First-principles data

TiTaMo (space group I4mm) by r²SCAN => V/N 16.7 A^3/atom
HgP₄ (space group P3̄m1) by r²SCAN+D4 => bulk modulus B_0 33 GPa
Zr₂NiAs₂ (space group P6₃/mmc) by r²SCAN+rVV10 => V/N 17.4 A^3/atom
Ga₂AlN₃ (space group Cmc2₁) by HSE => calculated bandgap energy 4.04 eV; vs measured: Ga2AlN3 (alloy, P63mc): band gap 4.09 eV (film, photoluminescence peak)
GaSiO₃ (space group P3̄1m), temperature: 600, mass of: Ga, mass: 27.0 by Boltzmann equation in r²SCAN, with Ga's mass set to 27 => average lattice thermal conductivity at 600 K (BTE, r2SCAN) with the atomic mass of one element changed 24.34 W/m·K, lattice thermal conductivity along the most conductive direction at 600 K (BTE, r2SCAN, atomic mass of one element changed) 29.93 W/m·K, lattice thermal conductivity along the least conductive direction at 600 K (BTE, r2SCAN, one element's atomic mass modified) 13.14 W/m·K, lattice thermal conductivity anisotropy κ_max/κ_min at 600 K with one element's mass changed (BTE, r2SCAN) 2.28, κ_lat (avg., isotopically pure, 600 K, r2SCAN-BTE, mass of one element modified) 24.42 W/m·K, mean phonon Γ/ω at 600 K (r2SCAN BTE, atomic mass of one species altered) 1.50 %
Cr₂AlB₂ MAB phase, (010) surface by r²SCAN => E_vac − E_F 4.04 eV
ThAsSe (space group P4/nmm) by GGA-PBEsol => shear modulus G 47 GPa, Young's modulus (Y) 122 GPa
Sr₂Cu₂ZnO₂S₂ (space group I4/mmm), (105) surface by r²SCAN+rVV10 => ionization potential (IP) 3.59 eV
Sr₂BiVO₆ (space group Cmc2₁) by r²SCAN+U => ρ 5.33 g/cm3, ΔE vs. competing phases -2 meV/atom
CuGeAsS (space group Pca2₁) by HSE => calculated smallest direct band-gap energy E_g,dir 1.19 eV, calculated E_g^SOC 1.00 eV
CaTiGeO₅ (space group C2/c) by DD-r²SCANH with spin-orbit coupling => calculated bandgap energy 5.39 eV
Ba₆In₂O (space group P2₁/c) by Boltzmann equation in r²SCAN (remark: without scattering by electrons or spins; metallic, and in good metals electrons carry most of the heat; the lattice part leaves out scattering by electrons, so may be too high) => r2SCAN Boltzmann-transport lattice thermal conductivity anisotropy (highest/lowest direction) at 300 K 1.11, minimum principal component of κ_ph(300 K) from the BTE at the r²SCAN level 0.32 W/m·K, orientationally averaged κ_lat at 300 K from r2SCAN 0.338 W/m·K
Hf3CAs (space group Cmcm), (010) surface by r²SCAN => E_surf 1.60 J m-2
GdPt₃Si (space group P4mm) by r²SCAN+rVV10 => ρ 14.50 g/cm3, ΔE vs. competing phases -38 meV/atom, cohesive energy E_c 6.62 eV per atom, total DOS at the Fermi energy 0.47 per eV per atom
Y₅P₄Se (space group Immm) by r²SCAN => ρ 4.66 g/cm3, ΔE vs. competing phases 4 meV/atom, cohesive energy E_c 5.65 eV per atom, total DOS at the Fermi energy 0.18 per eV per atom
ordered ZnTe₀.₅S₀.₅ (space group Cm) by AMSET without the carriers' screening of phonons (r²SCAN's bands fitted to HSE06's, with spin-orbit coupling) => relative contribution of polar optical phonons to hole scattering in the pure crystal at 600 K 90 %, AMSET p-type PF_best/PF_worst at 600 K and the optimal doping for the best axis 54.3, p-type PF_max (AMSET, best axis, 600 K) 31.3 μW/(cm K²), p-type conductivity at p = 10¹⁹ cm⁻³ and 600 K (AMSET) 28 S/cm, hole mobility at p = 10¹⁹ cm⁻³ and 600 K (AMSET) 17 cm²/(V s)